Computed values

Q: What does LDA give for MoTi (Cmmm)?
A: The volume is 15 Å³/atom.

Task: estimate the PBEsol result for Ge₂Ni₆P (P-62m).
Answer: volume 11 Å³/atom

Q: What does PET-MAD-S 1.6 (machine-learned potential) give for TaNO (C2/m)?
A: The volume is 13 Å³/atom.
In the lab, it shows a volume of 13.51 Å³/atom (diffraction).

Q: What does PBE+U give for InLi₂Na₂O₆V (Cm)?
A: The volume is 15 Å³/atom.

Q: What does r2SCAN give for La3Pt3In2Ga (Amm2)?
A: The volume is 23 Å³/atom.

Q: What does PBEsol give for P₂Se₃Y₄ (P-6m2)?
A: The volume is 26 Å³/atom.

Task: estimate the PBEsol result for Si₄TaV (F222).
Answer: volume 13 Å³/atom

Task: estimate the PBEsol result for NiW (P4/mmm).
Answer: volume 13 Å³/atom

Q: What does LDA give for cubic Sn₃Y?
A: The volume is 24 Å³/atom.

Q: What does PET-OMat-S+D3(BJ) (machine-learned potential) give for AsBi₄BrSe₂Te₂ (Cm)?
A: The volume is 31 Å³/atom.

Task: estimate the PBE result for F₄MgNi (Cmmm).
Answer: volume 11 Å³/atom

Q: What does r²SCAN+rVV10 give for Cu₆GaSn (P-6m2)?
A: The volume is 13 Å³/atom.

Q: What does PBEsol give for Nb₂O₈TaW (P-1)?
A: The volume is 12 Å³/atom.

Q: What does SevenNet-l3i5 (machine-learned potential) give for CoRh (P-6m2)?
A: The volume is 13 Å³/atom.

Task: estimate the rigid-ion Morse (force field) result for antiferrodistortive O₃SrTi (remark: doubtful).
Answer: volume 12 Å³/atom
As measured, it has a volume of 11.84 Å³/atom (diffraction).

Task: estimate the PET-OMat-S (machine-learned potential) result for zinc-blende AlSb.
Answer: volume 30 Å³/atom
As measured, it has a volume of 28.86 Å³/atom (diffraction).

Task: estimate the PBEsol result for orthorhombic Br₃CsPb (Pnma).
Answer: volume 37 Å³/atom
In experiments on it, the volume is 39.83 Å³/atom (diffraction).

Q: What does Buckingham (force field) give for rutile (O₂Ti)?
A: The volume is 10 Å³/atom.
In experiments on it, the volume is 10.39 Å³/atom (diffraction).

Q: What does PET-OMat-S+D3(BJ) (machine-learned potential) give for CaSc2Te2Se2 (P2/m)?
A: The volume is 27 Å³/atom.

Q: What does r2SCAN give for BaC₂MgO₆ (R-3m)?
A: The volume is 12 Å³/atom.
In experiments on it, the volume is 12.21 Å³/atom (diffraction).

Q: What does PET-OMat-S (machine-learned potential) give for MgCd2Zn2CoO6 (Cm)?
A: The volume is 14 Å³/atom.

Q: What does PBEsol give for K4PtNi (R-3m)?
A: The volume is 35 Å³/atom.

Task: estimate the r2SCAN result for MoO₂S₂W (Cmmm).
Answer: volume 14 Å³/atom

Q: What does PBE give for AlInSb2 (P-4m2)?
A: The volume is 33 Å³/atom.